Calculated properties

Formula, Space group, System, observed, Functional, Remark, Average volume per atom [A^3/atom]
TaAs, Fm-3m, -, -, WC, -, 17.8
WMoS4, P-6m2, -, -, LDA+SOC, -, 17.1
HfZr3S8, P-42m, -, -, DFT (PBE), -, 20.7
CaGa2, P63/mmc, at 1 GPa, -, DFT (PBE), -, 21.3
FeSn2, Fmmm, +1% uniaxial strain along [001], unstrained FeSn2 (I4/mcm): volume = 18.97 Å³/atom (diffraction), DFT (PBEsol), -, 18.3
TaNb3As2Sb2, Pmm2, -, -, DFT (r2SCAN), -, 19.4
BaTiO3, Amm2, (001) in-plane biaxial strain of -1.2%, unstrained BaTiO3 (Amm2): volume = 12.87 Å³/atom (diffraction), rigid-ion Morse (force field), doubtful, 12.6
Si5C4Ge, R3m, at 7.5 GPa, -, GFN1-xTB (tight binding), -, 12.8
Hf6TaB7, C2/m, -, -, DFT (PBE), -, 13.8
In2Ga2AlN5, Imm2, -1% biaxial strain in the (001) plane, -, MACE-MPA-0 (machine-learned potential), -, 12.8
Li2TaNbO6, R3, -2.4% [11-20] uniaxial strain, -, DFT (PBEsol), -, 10.4
RuCo3, R-3m, -3% biaxial strain in the (0001) plane, -, DFT (PBEsol), -, 10.7
ZrNiSi2, Pmn21, (001) in-plane biaxial strain of -0.8%, -, DFT (PBE), -, 14.3
NbMoN2, P-3m1, at 10 GPa, -, DFT (LDA), -, 9.8
YScN2, Imma, -, -, DFT (PBEsol), -, 12.8
WMoO6, P4/nmm, (001) in-plane biaxial strain of -1%, -, DFT (PBE), -, 14.4
Al4TeSeS2, P3m1, -, -, DFT (LDA), -, 23.7
GeBi4Te7, P-3m1, -0.5% biaxial strain in the (0001) plane, -, rev-vdW-DF2, -, 33.1
FeCoNi2Si8, Cm, -, -, GFN1-xTB (tight binding), -, 14.3
NbTiCSi, P4/mmm, at 4.5 GPa, -, DFT (PBE), -, 13.4
RbAgI2, P-3m1, at 3 GPa, -, PET-MAD-S 1.6 (machine-learned potential), -, 33.4
Ga3AlAs4, Pm, (001) in-plane biaxial strain of -1%, -, PET-OMAD-S (machine-learned potential), -, 22.4
B1 PbTe, -, -, "volume = 33.36 Å³/atom (120 K, diffraction)", PBE+SOC, -, 35.4
Ti2Mo3Ni, P3m1, at 5 GPa, -, PET-OMAD-S (machine-learned potential), -, 14.5
Hf2GeTiO8, P-42m, -, -, MACE-MPA-0 (machine-learned potential), -, 10.5
Zr4Co7Ge6, Im-3m, -0.5% [110] uniaxial strain, -, DFT (PBE), -, 14.4
Cd2HgS3, Imm2, -, -, DFT (PBE), -, 26.5
Sr2MgWO6, I4/m, -1% biaxial strain in the (001) plane, -, PET-OMat-S (machine-learned potential), -, 12.7
NaLaZr2O6, P4/mmm, -, -, DFT (LDA), -, 13.5
Li3Mg, Fm-3m, -, -, PBE+D3, -, 19.8
Zn2GaAl3O8, Cm, +0.75% biaxial strain in the (001) plane, -, DFT (PBE), -, 10.5
Au, Fm-3m, -, volume = 16.96 Å³/atom (diffraction), DFT (r2SCAN), -, 17.6